When A15 V3Ge [Pm-3n] (+2.4% uniaxial strain along [110]) is calculated with r2SCAN, the mass per unit volume is 6.998 g cm⁻³, the mean nearest-neighbour distance is 2.429 angstrom, the d_min(Ge–first shell) is 2.643 angstrom, the longest center-to-vertex distance in the Ge coordination polyhedron is 2.665 angstrom and the mean strain normal to the load axis is -0.835 %.
When Ag2CdVS2Te2 [Fmm2] is calculated with r2SCAN, the mass per unit volume is 5.401 g cm⁻³, the mean nearest-neighbour distance is 2.443 angstrom, the lattice parameter a is 8.189 angstrom, the b-axis length is 8.719 angstrom, the length of lattice vector c is 12.03 angstrom and the avg. NN distance at the V site (2 neighbors) is 2.232 angstrom.
We ran r2SCAN on PdAg [C2/m] and found that its mass per unit volume is 11.12 g cm⁻³, its mean nearest-neighbour distance is 2.796 angstrom, its lattice parameter a is 9.374 angstrom, its b-axis length is 2.838 angstrom, its length of lattice vector c is 4.891 angstrom and its angle between the a and c axes of the conventional cell is 100.3 degrees.
When cubic perovskite BaMoO3 (uniaxial [001] strain of -1%) is calculated with r2SCAN, the mass per unit volume is 7.115 g cm⁻³, the mean nearest-neighbour distance is 2.179 angstrom, the d_min(Ba–first shell) is 2.846 angstrom, the longest center-to-vertex distance in the Ba coordination polyhedron is 2.865 angstrom and the mean strain normal to the load axis is 0.331 %. Experiment gives unstrained BaMoO3 (cubic perovskite, Pm-3m) a density of 7.08 g/cm³ (theoretical density).
When KNaZn3O4 [Cm] is calculated with r2SCAN, the mass per unit volume is 4.451 g cm⁻³, the mean nearest-neighbour distance is 2.047 angstrom, the lattice parameter a is 11.80 angstrom, the b-axis length is 3.365 angstrom, the length of lattice vector c is 8.338 angstrom and the angle between the a and c axes of the conventional cell is 133.4 degrees.
We ran r2SCAN on La4C4SO3 [Cm] and found that its mass per unit volume is 4.922 g cm⁻³, its mean nearest-neighbour distance is 2.016 angstrom, its lattice parameter a is 16.00 angstrom, its b-axis length is 4.059 angstrom, its length of lattice vector c is 7.865 angstrom and its angle between the a and c axes of the conventional cell is 115.4 degrees.
When YZnAsO [R-3m] is calculated with PBEsol, the mass per unit volume is 5.989 g cm⁻³, the mean nearest-neighbour distance is 2.320 angstrom, the lattice parameter a is 3.921 angstrom, the length of lattice vector c is 30.63 angstrom and the avg. NN distance at the As site (4 neighbors) is 2.471 angstrom.
When cubic cadmium(II) fluoride is calculated with r2SCAN, the mass per unit volume is 6.385 g cm⁻³, the mean nearest-neighbour distance is 2.333 angstrom, the lattice parameter a is 5.388 angstrom and the average distance from Cd to its 8 nearest neighbors is 2.333 angstrom. Measurements on it find a density of 6.382 g/cm³ (293 K) and a = 5.388 Å.